Simulation summary

crystal & space group & system & theory & remark & result & measured \\
\hline
AlAsIn$_{3}$P$_{3}$ & Amm2, no. 38 & - & PBE & - & volume 20.7 A^3/atom & - \\
MnTe & Fm-3m & - & PBE & - & volume 23.7 A^3/atom & MnTe (P63/mmc): volume = 26.62 Å³/atom (diffraction) \\
CuF$_{4}$Sb & R$\bar{3}$m, no. 166 & - & SevenNet-0 (machine-learned potential) & - & C11 126.7 GPa; C12 85.80 GPa; C13 59.70 GPa; C33 101.8 GPa; C44 2.68 GPa & - \\
hexagonal Re$_2$SSe$_3$ & P$\bar{6}$m2, no. 187 & - & PBE+D3(BJ) & - & N(E) within ~0.4 eV of E$_{F}$ 0.682 states/eV per atom & - \\
Heusler LiNi$_{2}$Sn & - & - & PBE & - & bulk modulus B$_{0}$ 110 GPa & - \\
Ti2NiB2 & Cmcm & - & PBE & - & theoretical k-mesh bandgap (can be wider than the actual bandgap, values under 0.1 eV given as 0) 0.00 eV & - \\
LaP3O8 & Cm & - & PBEsol & - & volume 12.2 A^3/atom & - \\
SnSe & - & sheet, +1% biaxial strain in its plane & PBE & doubtful & largest Se–ligand distance in the first coordination shell 3.324 Å & - \\
Bi$_{2}$ClO$_{4}$Pr & P4/mmm, no. 123 & - & HSE06 & - & theoretical energy gap 0.00 eV & - \\
HfOSe & - & 2D slab, in-plane strain: +2%, biaxial & r2SCAN & doubtful & IP 3.96 eV & - \\
AlN$_{3}$Ti$_{4}$ MAX phase & - & under biaxial strain of +2% in the (0001) plane & PBEsol & - & cell parameter a 3.024 Å; c-axis lattice parameter 22.98 Å; density 4.754 g/cm^3; average distance from each atom to its closest neighbor 2.181 Å; shortest center-to-vertex distance in the Al coordination polyhedron 2.822 Å; largest Al–ligand distance in the first coordination shell 3.024 Å & unstrained AlN3Ti4 (413 MAX phase, P63/mmc): a = 2.988, c = 23.372 Å; unstrained AlN3Ti4 (hexagonal, P63/mmc): density = 4.76 g/cm³ (calculated from lattice parameters) \\
AgCuO & Cmme, no. 67 & +3.6% [001] uniaxial strain & PBE+D3 & - & lowest Γ-point phonon frequency excluding acoustic modes (imaginary reported as negative) 61.17 1/cm & - \\
Ba5FeAl8 & C2/m & - & PBE & - & volume 27.4 A^3/atom & - \\
F$_{4}$GeMoN$_{2}$ & Amm2, no. 38 & - & PBE+D3(BJ) & doubtful & orientationally averaged effective hole mass (harmonic average) 3.143 m_e & - \\
N$_{2}$TaTi & P$\bar{6}$, no. 174 & lattice fixed to that of TaVN$_{2}$ & PBE+rVV10L & - & theoretical energy gap 0.00 eV & - \\
rutile vanadium dioxide & - & - & LDA & - & N(E) within ~0.2 eV of E$_{F}$ 0.671 states/eV per atom; spin polarization near E$_{F}$ 43.83 %; highest spin moment of any atom 0.833 μB & - \\